Calculated properties

r2SCAN shifted to the HSE06 gap run on sodium lead mercury fluoride (Na2PbHgF8) (No. 10) finished: static index of refraction (electronic only) = 1.52, high-frequency dielectric constant = 2.31, RI at 589 nm = 1.54, Δn (long-wavelength limit) = 0.078, birefringence value (Δn) at λ = 589 nm = 0.084, Abbe number (νd) = 39
r2SCAN shifted to the HSE06 gap + SOC run on Rb4AtBr3 (Cmmm) finished: static index of refraction (electronic only) = 1.66, high-frequency dielectric constant = 2.76, RI at 589 nm = 1.70, Δn (long-wavelength limit) = 0.002, birefringence value (Δn) at λ = 589 nm = 0.003, Abbe number (νd) = 26
r2SCAN+U+rVV10 shifted to the HSE06 gap run on cerium manganese iodide (CeMn2I8) (No. 12) finished: static index of refraction (electronic only) = 2.09, high-frequency dielectric constant = 4.36, RI at 589 nm = 2.35, Δn (long-wavelength limit) = 0.154, birefringence value (Δn) at λ = 589 nm = 0.373, E_onset (direct absorption, α = 1/μm) = 1.80 eV
r2SCAN+U shifted to the HSE06 gap run on lithium uranium chloride (Li2UCl6) (No. 162) finished: static index of refraction (electronic only) = 1.80, high-frequency dielectric constant = 3.22, RI at 589 nm = 1.83, Δn (long-wavelength limit) = 0.005, birefringence value (Δn) at λ = 589 nm = 0.006, Abbe number (νd) = 32
r2SCAN+rVV10 shifted to the HSE06 gap run on MoSe2 (P-6m2) finished: static index of refraction (electronic only) = 3.53, high-frequency dielectric constant = 12.5, RI at 589 nm = 4.27, Δn (long-wavelength limit) = 0.774, birefringence value (Δn) at λ = 589 nm = 1.395, E_onset (direct absorption, α = 1/μm) = 1.84 eV [experimental value: MoSe2 (2H, P63/mmc): refractive index = 4.93 (at 590 nm, Kramers-Kronig reflectivity), electronic permittivity = 17.1 (in the basal plane, infrared reflectivity); MoSe2 (layered, uniaxial, P63/mmc): size of the birefringence = 1.44 (at 1550 nm, optically negative, spectroscopic ellipsometry)]
r2SCAN shifted to the HSE06 gap run on lithium plutonium fluoride (LiPuF4) (No. 88) finished: static index of refraction (electronic only) = 1.55, high-frequency dielectric constant = 2.39, RI at 589 nm = 1.56, Δn (long-wavelength limit) = 0.029, birefringence value (Δn) at λ = 589 nm = 0.030, Abbe number (νd) = 74
r2SCAN shifted to the HSE06 gap run on RbAl2F7 (P2/m) finished: static index of refraction (electronic only) = 1.36, high-frequency dielectric constant = 1.85, RI at 589 nm = 1.37, Δn (long-wavelength limit) = 0.013, birefringence value (Δn) at λ = 589 nm = 0.014, Abbe number (νd) = 130
r2SCAN shifted to the HSE06 gap run on potassium aluminum fluoride (K2AlF5) (No. 123) finished: static index of refraction (electronic only) = 1.35, high-frequency dielectric constant = 1.82, RI at 589 nm = 1.35, Δn (long-wavelength limit) = 0.007, birefringence value (Δn) at λ = 589 nm = 0.008, Abbe number (νd) = 130
r2SCAN shifted to the HSE06 gap run on Zr3Au4Sn4 (I-42m) finished: static index of refraction (electronic only) = 4.40, high-frequency dielectric constant = 19.4, RI at 589 nm = 4.87, Δn (long-wavelength limit) = 0.033, birefringence value (Δn) at λ = 589 nm = 0.604, E_onset (direct absorption, α = 1/μm) = 1.19 eV
r2SCAN shifted to the HSE06 gap run on PbYCuS3 (Pnma) finished: static index of refraction (electronic only) = 2.83, high-frequency dielectric constant = 8.02, RI at 589 nm = 3.11, Δn (long-wavelength limit) = 0.079, birefringence value (Δn) at λ = 589 nm = 0.102, E_onset (direct absorption, α = 1/μm) = 2.65 eV
r2SCAN shifted to the HSE06 gap + SOC run on Ba3PoSe2 (P-3m1) finished: static index of refraction (electronic only) = 2.33, high-frequency dielectric constant = 5.43, RI at 589 nm = 2.69, Δn (long-wavelength limit) = 0.009, birefringence value (Δn) at λ = 589 nm = 0.054, E_onset (direct absorption, α = 1/μm) = 2.08 eV
r2SCAN+rVV10 shifted to the HSE06 gap run on yttrium iron bromide (Y6FeBr10) (No. 2) finished: static index of refraction (electronic only) = 2.42, high-frequency dielectric constant = 5.85, RI at 589 nm = 2.60, Δn (long-wavelength limit) = 0.192, birefringence value (Δn) at λ = 589 nm = 0.104, E_onset (direct absorption, α = 1/μm) = 0.79 eV
r2SCAN+rVV10 shifted to the HSE06 gap run on Cs2LiRhCl6 (P-3m1) finished: static index of refraction (electronic only) = 1.84, high-frequency dielectric constant = 3.38, RI at 589 nm = 1.88, Δn (long-wavelength limit) = 0.007, birefringence value (Δn) at λ = 589 nm = 0.008, Abbe number (νd) = 26
r2SCAN+rVV10 shifted to the HSE06 gap run on C17H13CuN3O6 (No. 5) finished: static index of refraction (electronic only) = 1.77, high-frequency dielectric constant = 3.12, RI at 589 nm = 1.80, Δn (long-wavelength limit) = 0.250, birefringence value (Δn) at λ = 589 nm = 0.275, Abbe number (νd) = 28
r2SCAN shifted to the HSE06 gap run on cerium silver selenide (CeAg8Se6) (No. 148) finished: static index of refraction (electronic only) = 2.98, high-frequency dielectric constant = 8.89, RI at 589 nm = 3.26, Δn (long-wavelength limit) = 0.163, birefringence value (Δn) at λ = 589 nm = 0.607, E_onset (direct absorption, α = 1/μm) = 1.73 eV
r2SCAN shifted to the HSE06 gap run on CaPu(PO4)2 (C2/m) finished: static index of refraction (electronic only) = 1.77, high-frequency dielectric constant = 3.13, RI at 589 nm = 1.81, Δn (long-wavelength limit) = 0.058, birefringence value (Δn) at λ = 589 nm = 0.058, Abbe number (νd) = 25
r2SCAN shifted to the HSE06 gap run on beryllium oxide (BeO) (No. 176) finished: static index of refraction (electronic only) = 1.60, high-frequency dielectric constant = 2.55, RI at 589 nm = 1.60, Δn (long-wavelength limit) = 0.001, birefringence value (Δn) at λ = 589 nm = 0.001, Abbe number (νd) = 99 [experimental value: BeO (P63mc): electronic permittivity = 2.9 (from n squared); BeO (bromellite, P63mc): size of the birefringence = 0.015 (at 589 nm); BeO (hexagonal, P63mc): refractive index = 1.719 (293 K)]
r2SCAN shifted to the HSE06 gap run on lithium zinc vanadium oxide (LiZnVO4) (No. 74) finished: static index of refraction (electronic only) = 2.11, high-frequency dielectric constant = 4.46, RI at 589 nm = 2.18, Δn (long-wavelength limit) = 0.010, birefringence value (Δn) at λ = 589 nm = 0.015, Abbe number (νd) = 24
r2SCAN+U shifted to the HSE06 gap run on cobalt uranium oxide (CoU2O6) (No. 150) finished: static index of refraction (electronic only) = 2.18, high-frequency dielectric constant = 4.74, RI at 589 nm = 2.25, Δn (long-wavelength limit) = 0.002, birefringence value (Δn) at λ = 589 nm = 0.000, Abbe number (νd) = 23
r2SCAN shifted to the HSE06 gap run on titanium tin oxide (TiSnO4) (No. 8) finished: static index of refraction (electronic only) = 2.14, high-frequency dielectric constant = 4.60, RI at 589 nm = 2.21, Δn (long-wavelength limit) = 0.155, birefringence value (Δn) at λ = 589 nm = 0.166, Abbe number (νd) = 24
r2SCAN+rVV10 shifted to the HSE06 gap run on potassium sodium scandium bromide (KNa2ScBr6) (No. 146) finished: static index of refraction (electronic only) = 1.75, high-frequency dielectric constant = 3.06, RI at 589 nm = 1.79, Δn (long-wavelength limit) = 0.005, birefringence value (Δn) at λ = 589 nm = 0.006, Abbe number (νd) = 26
r2SCAN shifted to the HSE06 gap run on Ta2La3N5Se2 (No. 139) finished: static index of refraction (electronic only) = 3.17, high-frequency dielectric constant = 10.0, RI at 589 nm = 3.42, Δn (long-wavelength limit) = 0.284, birefringence value (Δn) at λ = 589 nm = 0.146, E_onset (direct absorption, α = 1/μm) = 0.91 eV
r2SCAN+rVV10 shifted to the HSE06 gap run on C28H20N6 (P-1) finished: static index of refraction (electronic only) = 1.82, high-frequency dielectric constant = 3.30, RI at 589 nm = 1.88, Δn (long-wavelength limit) = 0.483, birefringence value (Δn) at λ = 589 nm = 0.558, E_onset (direct absorption, α = 1/μm) = 2.67 eV
r2SCAN+rVV10 shifted to the HSE06 gap run on Ge4Te3S (No. 13) finished: static index of refraction (electronic only) = 6.11, high-frequency dielectric constant = 37.3, RI at 589 nm = 4.22, Δn (long-wavelength limit) = 1.590, birefringence value (Δn) at λ = 589 nm = 0.822, E_onset (direct absorption, α = 1/μm) = 0.80 eV